Simulation summary

Within MACE-MPA-0 (machine-learned potential), Hf1 O6 Pb2 Ti1 (space group Imm2) is found to have an atomic volume of 13.8 Å³ per atom.
Ni2Al (space group P-3m1) (+4.5% uniaxial strain along [11-20]) was studied in r²SCAN, where its atomic volume equals 11.3 Å³ per atom.
Within GGA-PBEsol, NbVN2 (space group P4/mmm) is found to have an atomic volume of 9.6 Å³ per atom.
Ba1 Cs1 I3 (space group Pnma) was studied in WC, where its atomic volume equals 48.3 Å³ per atom.
Ni3 Pd2 Ru1 Si3 (space group Amm2) (+1.5% biaxial strain parallel to (001)) was studied in GGA-PBEsol, where its atomic volume equals 12.4 Å³ per atom.
ordered Ge0.25Si0.75O2 (space group P2/m) was studied in GGA-PBEsol, where its atomic volume equals 8.2 Å³ per atom.
Within PET-MAD-S 1.6 (machine-learned potential), HfWTi2Si4 (space group Pm) (+3% biaxial strain in the (001) plane) is found to have an atomic volume of 15.5 Å³ per atom.
Cd2 S2 Se1 Zn1 (space group I-4m2) was studied in DFT-LDA, where its atomic volume equals 22.9 Å³ per atom.
Within GGA-PBEsol, Fe (space group I4/mmm) (-2.4% biaxial strain in the (110) plane) is found to have an atomic volume of 10.1 Å³ per atom. Measurements on unstrained Fe (Im-3m) find a volume of 11.64 Å³/atom (10 K, diffraction).
Cu3 Fe1 (space group Fm-3m) was studied in r²SCAN, where its atomic volume equals 11.8 Å³ per atom.
As1 Bi1 O6 Sr2 (space group I4/m) (-4.5% biaxial strain parallel to (001)) was studied in GGA-PBE, where its atomic volume equals 13.3 Å³ per atom.
Within PET-MAD-S 1.6 (machine-learned potential), O8 Ti3 W1 (space group P2/m) (under 2.5 GPa pressure) is found to have an atomic volume of 10.5 Å³ per atom.
Ga7As6Sb (space group I-4m2) (-0.8% biaxial strain in the (001) plane) was studied in GFN1-xTB (tight binding), where its atomic volume equals 24.6 Å³ per atom.
Within GGA-PBEsol, Ba1 Cd1 Pb2 (space group Amm2) is found to have an atomic volume of 35.3 Å³ per atom.
Within EAM (force field), Co1 Cu2 Ni1 (space group Pmm2) (+0.5% strain applied along the [001] axis) is found to have an atomic volume of 11.5 Å³ per atom.
Co1 Mn1 P1 (space group Pnma) (-1.5% biaxial strain parallel to (001)) was studied in GGA-PBE, where its atomic volume equals 11.1 Å³ per atom. Experiment gives unstrained Co1 Mn1 P1 (Pnma) a volume of 11.68 Å³/atom (diffraction).